C5H9NO3 (P21/c): theory against experiment

Volume: calculated: r2SCAN+rVV10 7.96 Å³/atom | measured: 8.62 Å³/atom (295 K, diffraction); 9.24 Å³/atom (150 K, diffraction)